As measured, PdTe2 (P-3m1) has a volume of 23.90 Å³/atom (113 K, diffraction). Calculations on PdTe2 (Pa-3) with GGA-PBE yield a volume of 25.0 Å³ per atom.
Calculations on NiCo2O4 (Fd-3m) with GGA-PBEsol yield a volume of 9.0 Å³ per atom.
In experiments on AgKO (I-4m2), the volume is 22.34 Å³/atom (diffraction). Calculations on AgKO (F-43m) with r²SCAN yield a volume of 18.2 Å³ per atom.
Calculations on Ni3Cr (R-3m) with PET-OMat-S (machine-learned potential) yield a volume of 10.9 Å³ per atom.
Calculations on SnSi2Ge3 (Cc) with PET-MAD-S 1.6 (machine-learned potential) yield a volume of 23.6 Å³ per atom.
With PBE+D3(BJ), we obtain for ordered TiNCl0.5Br0.5 (Pmm2) (biaxial ε∥ = -1.5%, (001) plane) a volume of 17.0 Å³ per atom.
With GGA-PBE, we obtain for CuAu-I ordered In0.5Ga0.5As (P-4m2) a volume of 26.6 Å³ per atom.
Calculations on SbAlO3 (P4mm) with DFT-LDA yield a volume of 11.1 Å³ per atom.
With GGA-PBE, we obtain for SnGe2Te3 (Immm) a volume of 29.1 Å³ per atom.
Calculations on OsHfSi (P-62m) with r²SCAN yield a volume of 15.6 Å³ per atom.
Calculations on Ga2Al3P3As2 (R3m) with GGA-PBE yield a volume of 21.9 Å³ per atom.
Calculations on Sn2Zr3Pb5O15 (R3m) with GGA-PBE yield a volume of 14.8 Å³ per atom.
With rigid-ion Morse (force field), we obtain for ordered GeZr0.5Ti0.5O4 (P2) (biaxial ε∥ = +0.75%, (001) plane) a volume of 11.6 Å³ per atom.
Calculations on SnGe2SiO8 (Pmmm) (+1% uniaxial strain along [010]) with rigid-ion Morse (force field) yield a volume of 9.8 Å³ per atom.
Calculations on TaNbN2 (P3m1) (at 10 GPa) with PET-OMat-S (machine-learned potential) yield a volume of 12.8 Å³ per atom.
Calculations on Hg3SSeTe (P3m1) with PET-OMat-S (machine-learned potential) yield a volume of 31.5 Å³ per atom.
Calculations on ordered In0.75Al0.25As0.25Sb0.75 (R3m) with PET-OMat-S (machine-learned potential) yield a volume of 26.3 Å³ per atom.
With MS2, we obtain for ordered Ga0.5Al0.5P (R3m) a volume of 20.3 Å³ per atom.
In experiments on unstrained Si3N4 (P63/m), the volume is 10.42 Å³/atom (diffraction). With MACE-MPA-0 (machine-learned potential), we obtain for willemite-II Si3N4 (I-43d) (biaxial ε∥ = -3%, (111) plane) a volume of 9.3 Å³ per atom.
In the lab, unstrained CdK2Se2O6 (R-3m) shows a volume of 16.14 Å³/atom (298 K, diffraction). Calculations on CdK2Se2O6 (R-3m) (biaxial ε∥ = -1%, (0001) plane) with PET-OMat-S (machine-learned potential) yield a volume of 16.9 Å³ per atom.
With r²SCAN, we obtain for MoHfCdO6 (P312) a volume of 12.8 Å³ per atom.
Calculations on CsBaSb4 (Pm) (-0.5% biaxial strain in the (100) plane) with revPBE+D3(BJ) yield a volume of 37.9 Å³ per atom.
Calculations on In2Cu (Amm2) (pressure: 0.5 GPa) with PET-OMAD-S (machine-learned potential) yield a volume of 21.2 Å³ per atom.
With r²SCAN, we obtain for Sn2PbSrO6 (I-42m) a volume of 13.4 Å³ per atom.